Calculated properties

| compound | space group | case | method | calculated band gap [eV] | expt. |
|---|---|---|---|---|---|
| Li2O | P42/mnm | (100) surface, 10.7 Å film | HSE06 | 3.29 | bulk Li2O (Fm-3m): optical gap = 6.6 eV (optical absorption) |